Simulation summary

ordered Cd0.6Hg0.4S0.6Se0.4 (R3m); PET-MAD-S 1.6+D3(BJ) (machine-learned potential) (remark: without LO-TO splitting); maximum zone-center phonon frequency (no LO-TO splitting) 288 cm⁻¹
WZrN2 (P-6), (0001) biaxial strain, ε = -1%; DFT (r2SCAN); strain perpendicular to the (0001) plane 0.530 %
Ni2PdPtGe4 (Pm), (001) biaxial strain, ε = +2%; PET-OMat-S (machine-learned potential); volume 15.6 Å³ per atom
FeB4 (Pnnm), -0.8% biaxial strain in the (100) plane; DFT (LDA); volume 6.8 Å³ per atom [observed: unstrained FeB4 (Pnnm): volume 7.28 Å³/atom (diffraction)]
akimotoite (MgSiO3) (R-3), +1% uniaxial strain along [0001]; PET-OMat-S (machine-learned potential); elastic strain energy 0.902 meV atom⁻¹; tension-positive uniaxial stress 3.147 GPa
L11 CuPt, uniaxial strain ∥ [0001]: -2%; LDA (VWN); theoretical band gap 0.00 eV
PbSn3S2Se2, atomically thin sheet, isotropic in-plane strain of +1.5%; DFT-PBEsol (remark: doubtful); electron affinity (EA) 3.19 eV
KBiNb2O6 (Fm-3m); MACE-MPA-0 (machine-learned potential); compression modulus 157 GPa
cubic perovskite strontium stannate; GLLB-SC; theoretical band gap 3.61 eV [observed: SrSnO3 (perovskite, Pnma): optical gap 4.06 eV]
PbSiC2 (P63mc); DFT-PBE; E_f 0.85 eV per atom
Pt2Fe3Re3 (Amm2), uniaxial strain ∥ [001]: -1.5%; DFT-PBEsol; lattice parameter a 4.240 Å; unit cell dimension b 5.429 Å; c-axis length 9.106 Å; density 17.69 g/cm³; mean nearest-neighbor separation 2.522 Å; smallest first-neighbour distance of platinum 2.578 Å
AuScC (P63mc); PET-MAD-S 1.6 (machine-learned potential); compression modulus 107 GPa
cubic sodium tantalate (Pm-3m), uniaxial strain ∥ [001]: -1.5%; SevenNet-0+D3(BJ) (machine-learned potential) (remark: without LO-TO splitting); maximum zone-center phonon frequency (no LO-TO splitting) 628 cm⁻¹
WPdS4 (Imma); PET-OMat-S (machine-learned potential); Voigt–Reuss–Hill shear modulus 15.72 GPa; Hill-averaged Young's modulus 41.70 GPa; VRH Poisson's ratio 0.327; polycrystalline longitudinal elastic wave velocity vl 3.282 km/s; transverse sound velocity vt of the polycrystalline aggregate 1.665 km/s; Debye temperature from elastic constants 203.2 K
dicobalt silicide (Co2Si) (Fm-3m); SevenNet-l3i5 (machine-learned potential); volume 12.1 Å³ per atom [observed: Co2Si (Pnma): volume 10.89 Å³/atom (diffraction)]
Mo4SSe7 (Pm); GFN1-xTB (tight binding) (remark: doubtful: it relaxed to a cell whose proportions differ from the given one's by over 8%); directional harmonic mean hole mass ⟨1/mh*⟩⁻¹ 1.248 m_0
Co2PtPdO4 (C2/m); DFT-PBEsol; smallest first-neighbour distance of cobalt 1.881 Å; largest Co–ligand distance in the first coordination shell 1.890 Å
ordered Ga2S1.5Te1.5 (Immm), external pressure of 2 GPa; PBE+D3(BJ); volume 21.3 Å³ per atom
Cd6TeS2Se3 (C2); DFT-PBEsol; ⟨dNN⟩ (Cd site, 4-fold coordination) 2.630 Å
MoFe2B4 (Immm), +2.25% biaxial strain in the (100) plane; DFT-PBE; volume 8.5 Å³ per atom [observed: unstrained MoFe2B4 (Immm): volume 8.47 Å³/atom (diffraction)]
CrIr3Sr4O12 (P-1); PBE+U; volume 12.5 Å³ per atom
SnHfS4 (P-3m1), (0001) biaxial strain, ε = -0.8%; PBE+D3(BJ); lattice parameter a 3.602 Å; c-axis length 11.62 Å; density 5.407 g/cm³; mean nearest-neighbor separation 2.551 Å; smallest first-neighbour distance of hafnium 2.537 Å; largest Hf–ligand distance in the first coordination shell 2.537 Å
SnTiPb2O6 (P4/mmm); DFT-PBE; lowest zone-center optical phonon frequency (negative if imaginary) -241.3 cm⁻¹; mean clamped-ion dielectric constant 7.143
IrTe2 (P-3m1); rVV10; density of states at the Fermi level 0.680 states/eV per atom; average Fermi velocity 5.153 10⁵ m/s
SnNb2WS8 (C2/m); DFT-PBE; density 4.714 g/cm³; mean nearest-neighbor separation 2.462 Å; lattice parameter a 11.67 Å; unit cell dimension b 6.876 Å; c-axis length 7.606 Å; lattice angle β of the conventional cell 120.8 °
SnHfSSe3 (P3m1); SevenNet-l3i5+D3(BJ) (machine-learned potential) (remark: without LO-TO splitting); maximum zone-center phonon frequency (no LO-TO splitting) 306 cm⁻¹
lithium metaarsenate (LiAsO3) (R3m); GW (G₀W₀@PBEsol); theoretical band gap 2.94 eV
ordered Ga0.5Al0.5N (P3m1), (0001) biaxial strain, ε = -2%; DFT-PBEsol; theoretical minimum direct energy gap 2.908 eV
AlBN2 (P-4m2); HSE06@PBE; theoretical band gap 4.46 eV
cubic lanthanum aluminate, (111) biaxial strain, ε = -2%; HSE06@PBE; theoretical band gap 5.18 eV [observed: unstrained LaAlO3 (amorphous): band gap 5.6 eV]
GaBAs2 (R3m), external pressure of 6 GPa; PET-MAD-S 1.6 (machine-learned potential); volume 17.0 Å³ per atom
PtCoFe2 (P2/m); PET-OMat-S (machine-learned potential); lowest zone-center optical phonon frequency (negative if imaginary) 77.74 cm⁻¹